{"compound": "KNiMo2O8", "space_group": "P-3m1", "method": "PBE+U", "net moment [μB per atom]": 0.08}
{"compound": "MgCdZn2Te4", "space_group": "Cm", "system": "-1.5% (001) biaxial strain", "method": "HSE06@PBE", "calculated band gap [eV]": 2.00}
{"compound": "WS2", "space_group": "P6_3/mmc", "system": "+1.5% (0001) biaxial strain", "method": "PBE+D3(BJ)", "strain normal to the (0001) plane [%]": -0.474}
{"compound": "WMoAsP", "space_group": "Pmm2", "system": "+3% uniaxial strain along [010]", "method": "DFT-PBE", "calculated band gap [eV]": 0.00}
{"compound": "Cs3NbO8", "space_group": "I-42m", "method": "DFT (LDA)", "mean electron mass [electron masses]": 1.68}
{"compound": "Al2PAs", "space_group": "P-4m2", "method": "DFT-HSE06", "calculated band gap [eV]": 2.15}
{"compound": "ZrWMo2Se2Te6", "space_group": "Pm", "system": "at 2 GPa", "method": "r2SCAN+rVV10", "volume [Å³ per atom]": 24.5}
{"compound": "WMo2", "space_group": "P-3m1", "system": "+1.2% (0001) biaxial strain", "method": "EAM (force field)", "energy relative to the unstrained cell [meV/atom]": 6.740, "mean in-plane stress, positive in tension [GPa]": 5.710}
{"compound": "Pt4SiGe3", "space_group": "Pm", "method": "DFT-PBE", "density of states within about 0.2 eV of the Fermi level [states/eV per atom]": 0.253}
{"compound": "CdI2", "system": "sheet", "method": "DFT-r2SCAN", "remark": "without LO-TO splitting", "top optical phonon [cm⁻¹]": 147}
{"compound": "YLuAl2O6", "space_group": "I-42m", "method": "DFT-PBEsol", "volume [Å³ per atom]": 10.0}
{"compound": "ZrRuP", "space_group": "Pnma", "method": "DFT-PBEsol", "density of states within about 0.4 eV of the Fermi level [states/eV per atom]": 0.549}
{"compound": "L12 Pd3Au", "system": "+2% (110) biaxial strain", "method": "EAM (force field)", "remark": "without LO-TO splitting", "top optical phonon [cm⁻¹]": 190}
{"compound": "VNbC2", "space_group": "P4/mmm", "method": "DFT (LDA)", "calculated band gap [eV]": 0.00}
{"compound": "Cr2O3", "space_group": "R-3c", "system": "-1% (10-10) biaxial strain", "experiment": "unstrained Cr2O3 (R-3c): volume 9.64 Å³/atom (diffraction)", "method": "DFT-PBEsol", "volume [Å³ per atom]": 9.2}
{"compound": "θ-TaN", "space_group": "P-6m2", "system": "under uniaxial strain of +1.2% in the [0001] direction", "method": "DFT-PBEsol", "remark": "without LO-TO splitting", "top optical phonon [cm⁻¹]": 537}